Simulation summary

crystal; symmetry; case; measured; method; remark; result
Pt₃Ga₂; #164; -; -; r2SCAN; -; volume 16.8 Å³/atom
CdSbO2F; P21/m; +2% uniaxial strain along [010]; -; rev-vdW-DF2; -; mean electron mass 1.39 m_e
YAgSTe; #166; -; -; rev-vdW-DF2; -; energy of formation -1.24 eV/atom
W₂GaC; #160; -; -; r²SCAN+SOC; -; energy of formation 0.11 eV/atom
Hf3VCo4; P4/mmm; -; -; PBEsol; -; "elastic constant C11 213.0 GPa; elastic constant C12 128.4 GPa; elastic constant C13 142.5 GPa; elastic constant C33 219.3 GPa; elastic constant C44 53.10 GPa; Poisson's ratio (Hill average) 0.365"
A-type yttrium oxide; #164; under uniaxial strain of -1% in the [112̄0] direction; unstrained Y2O3 (Ia-3): volume = 14.87 Å³/atom (diffraction); PBEsol; -; volume 13.2 Å³/atom
TiIrCuAl₅; #156; (0001) biaxial strain, ε = +2%; -; r2SCAN; -; volume 15.6 Å³/atom
Sn₇Si₂C; #160; -; -; HSE06; doubtful: it includes the strain energy of another functional's geometry; energy of formation 0.61 eV/atom
In₄SnSe₈; #160; -; -; HSE12s; -; calculated band gap 0.46 eV
RuCo3GeSi3; R3; -3% biaxial strain in the (0001) plane; -; LDA; doubtful; "energy relative to the unstrained cell 25.95 meV/atom; mean in-plane stress, positive in tension -12.37 GPa"
BeHg₃S₄; #215; (001) biaxial strain, ε = +1.2%; -; HSE06; -; mean electron mass 0.14 m_e
Na3ScCl6; R3; on the lattice of Na3LuCl6; -; HSE06; -; calculated band gap 5.76 eV
Au9CuAg2; Cmmm; at 16 GPa; -; HSE06; -; density of states within about 0.4 eV of the Fermi level 0.212 states/eV per atom
Hf₄Fe₃Ir; #123; -; -; TASK; doubtful; spin polarisation near the Fermi level -25.29 %
Sr₃Zn₄Si₂; #12; (001) biaxial strain, ε = +0.75%; -; r2SCAN; -; volume 24.5 Å³/atom
Hf₂Ti₂IrCu; #123; -; -; vdW-DF-C09; -; calculated band gap 0.00 eV
Hf₂RhZn₃; #99; -; -; PBEsol; -; energy of formation -0.33 eV/atom
NiVO₄; #12; -; -; PBEsol; doubtful; volume 10.7 Å³/atom
InGaAl₅Sb₇; #160; -; -; PET-OMat-S (machine-learned potential); -; energy of formation -0.13 eV/atom
NaSn₂As₂; #166; under uniaxial strain of -0.75% in the [11̄00] direction; unstrained NaSn2As2 (R-3m): volume = 25.55 Å³/atom (diffraction); PET-MAD-S 1.6 (machine-learned potential); -; volume 25.5 Å³/atom
Hg₂Cd₃S₃Se₂; #44; -; -; HSE06; -; "density 6.081 g/cm³; mean distance to the nearest neighbour 2.590 Å; lattice constant a 4.252 Å; lattice constant b 4.252 Å; lattice constant c 29.99 Å; mean distance from the Hg site to its 4 nearest neighbours 2.598 Å"
BaAu₂O₂; #141; -; -; PBEsol; -; hole mass (harmonic mean over directions) 0.362 m_e
GaAl₄N₂Sb₃; #160; -; -; PET-OMat-S (machine-learned potential); -; energy of formation 0.02 eV/atom
C₁₈H₁₂AgS₁₂; #2; -; -; rVV10; -; energy of formation 0.01 eV/atom